Calculated properties

| crystal | space group | theory | remark | result | measured |
|---|---|---|---|---|---|
| karrooite (MgTi2O5) | Cmcm | HSE06 hybrid DFT | - | enthalpy of formation -3.15 eV per atom | formation enthalpy = -2508 kJ/mol (powder, 298 K, quoted from thermochemical tables) |
| Y-124 (Y124) | - | r2SCANh | - | mean atomic volume 13.4 Å³ per atom | volume = 13.42 Å³/atom (11 K, diffraction) |
| filled skutterudite EuOs₄Sb₁₂ | - | DFT-LDA | - | theoretical band-gap energy 0.00 eV | - |
| brucite Mg(OH)2 | P-3m1 | rev-vdW-DF2, Reuss's bound, as under hydrostatic pressure | - | bulk modulus K 44 GPa | bulk modulus = 40 GPa (brucite, 298 K) |
| smithsonite (zinc(II) carbonate) | - | MS2 | - | elastic constant C33 162 GPa; elastic constant C44 40.7 GPa; elastic constant C66 68.9 GPa | - |
| CuH | P63mc | DFT-LDA | - | mean atomic volume 7.4 Å³ per atom | volume = 8.36 Å³/atom (diffraction) |
| hexagonal tungsten monocarbide | - | r2SCAN meta-GGA | - | elastic constant C33 1002 GPa; elastic constant C44 317 GPa; elastic constant C66 248 GPa | C33 = 972 GPa (single crystal, ultrasonic pulse-echo), C44 = 328 GPa (single crystal, ultrasonic pulse-echo) |
| rubidium tetrachloroaurate(III) (RbAuCl₄) | C2/c, #15 | HSE06 hybrid DFT | - | a-axis length 12.629 Å; b 6.004 Å; lattice parameter c 10.376 Å; β 102.03 ° | b = 5.902 Å (crystal structure determination, on the paper's own axes) |
| Ru₂TiSi | Fm3̄m, #225 | PET-OMat (a learned potential that was trained on PBE), at its own relaxed structure and not DFT's | - | enthalpy of formation -0.87 eV per atom | - |
| indium(III) arsenide (InAs) | - | AM05 | - | shear modulus of a randomly oriented polycrystal 27.3 GPa; Young's modulus of a randomly oriented polycrystal 70.0 GPa; Poisson's ratio of a randomly oriented polycrystal 0.282; elastic constant C11 77.3 GPa; elastic constant C12 41.5 GPa; elastic constant C13 41.5 GPa | shear modulus = 30.5 GPa (isotropic average), Young's modulus = 74 GPa, Poisson's ratio = 0.28 (polycrystal), C11 = 83.3 GPa, C12 = 45.26 GPa (single crystal, 293 K) |
| sylvanite AgAuTe₄ | - | revPBE+D3 | - | shear modulus of a randomly oriented polycrystal 25.5 GPa; Young's modulus of a randomly oriented polycrystal 60.6 GPa; Poisson's ratio of a randomly oriented polycrystal 0.190; elastic constant C11 64.1 GPa; elastic constant C12 26.5 GPa; elastic constant C13 18.7 GPa | - |
| zinc-blende ZnS | F-43m | DFT (PBEsol) | - | maximum phonon frequency at Γ with the non-analytical term correction 339 cm-1; LO(Γ) frequency 339 cm-1 | zone-centre LO phonon = 350 cm⁻¹ (sphalerite, 298 K, natural grains in sulfide ore, Raman) |
| orthorhombic terbium manganite | - | revPBE+D3 | - | enthalpy of formation -2.64 eV per atom | - |
| AlB2-type chromium diboride | P6/mmm, #191 | r2SCAN0 | - | net magnetization 0.79 μB/atom | - |
| monoclinic MoO2 | P21/c | PBE+D3 | - | Mo spin moment 0.00 μB | - |
| LaCu₂ | P6/mmm, #191 | HSE06 hybrid DFT | - | enthalpy of formation -0.20 eV per atom | - |
| orthorhombic bismuth trisulfide | - | HSEsol | - | mean atomic volume 24.6 Å³ per atom | volume = 25.11 Å³/atom (diffraction) |
| NaSmP₂S₆ | P2₁/c, #14 | BLYP | - | a-axis length 12.436 Å; b 7.504 Å; lattice parameter c 11.415 Å; β 110.18 ° | - |
| EuCdGeS₄ | Ama2, #40 | r2SCANh | - | theoretical Eg (direct) 1.45 eV | band gap = 2.5 eV |
| CsCuS₆ | P1̄, #2 | HSEsol | - | mean atomic volume 25.3 Å³ per atom | volume = 25.24 Å³/atom (diffraction) |
| green phase BaHo₂CuO₅ | - | r2SCAN+D3 | 4f levels left out | theoretical Eg (direct) 1.59 eV | - |
| AlB2-type zirconium boride | - | MS2 | - | mean atomic volume 10.2 Å³ per atom | volume = 10.18 Å³/atom (diffraction) |
| cristobalite-type BPO4 | I-4 | r2SCANh | - | theoretical Eg (direct) 9.52 eV | - |
| dicobalt boride (Co₂B) | I4/mcm, #140 | PET-OMat (a learned potential that was trained on PBE), at its own relaxed structure and not DFT's | - | mean atomic volume 8.7 Å³ per atom | volume = 8.85 Å³/atom (diffraction) |